DFT results

| formula | symmetry | case | experiment | method | remark | result |
|---|---|---|---|---|---|---|
| HfGeS | P4/nmm | - | - | r²SCAN+rVV10 | - | bulk modulus 138 GPa |
| AgCuCdSiSe4 | I-4 | - | - | derived from AMSET without the carriers' screening of phonons (r²SCAN's bands fitted to HSE06's, with spin-orbit coupling), and from the phonons' Boltzmann equation (r²SCAN) | - | peak figure of merit with electrons at 600 K for the lattice scaled from 300 K 0.429 |
| LiFeMoO4Cl | P21/m | - | - | Boltzmann equation in the hybrid HSE06 | - | mean width of the phonons, as a share of their frequency, in HSE06 at 300 K 18.2 % |
| R-Nb2O5 | C2/m | - | - | TASK | - | calculated excess of the least direct gap over the band gap in TASK 0.63 eV |
| spinel cobalt(II) chromite | Fd-3m | - | bulk modulus = 209 GPa (powder, synchrotron XRD in diamond anvil cell) | r²SCAN+U, Reuss's bound at 300 K | - | Reuss bulk modulus at 300 K by r2SCAN+U 192.0 GPa |
| Cs2CeO3 | Cmc21 | - | - | DD-r²SCANH with spin-orbit coupling | - | calculated band gap 5.26 eV |
| CsHg2Br4 | P-1 | - | - | r²SCAN+rVV10 | - | net moment 0.00 μB per atom |
| Hf2CoCuGe2 | P21/m | wavelength: 633, thickness: 10 | - | DFT (r2SCAN) | - | mean absorption of a small sphere in water from 400 to 700 nm 12.7 μm² per μm³; mean absorption of a small sphere in water from 700 to 1350 nm 4.5 μm² per μm³; mean ε2 of the transitions between bands from 800 to 2500 nm 32.2 |
| In3SiO6 | R-3 | - | - | isotropic Eliashberg theory in r²SCAN | - | superconducting temperature by isotropic Eliashberg theory in r2SCAN 5.8 K |
| Pb2P3O10 | Cm | - | - | G0W0 from r²SCAN | - | narrowing of the bands at the Fermi level by G0W0 from r2SCAN -7 %; occupied bandwidth by G0W0 from r2SCAN 9.03 eV; quasiparticle weight Z at the Fermi level by G0W0 from r2SCAN 0.481 |
| magnesium pyrovanadate | C2/c | - | - | hybrid DFT (HSE06) | without LO-TO splitting | top optical phonon 1026 cm⁻¹ |
| ZrAuZn2 | Cmcm | - | - | DFT (r2SCAN) | - | energy of formation -0.42 eV per atom |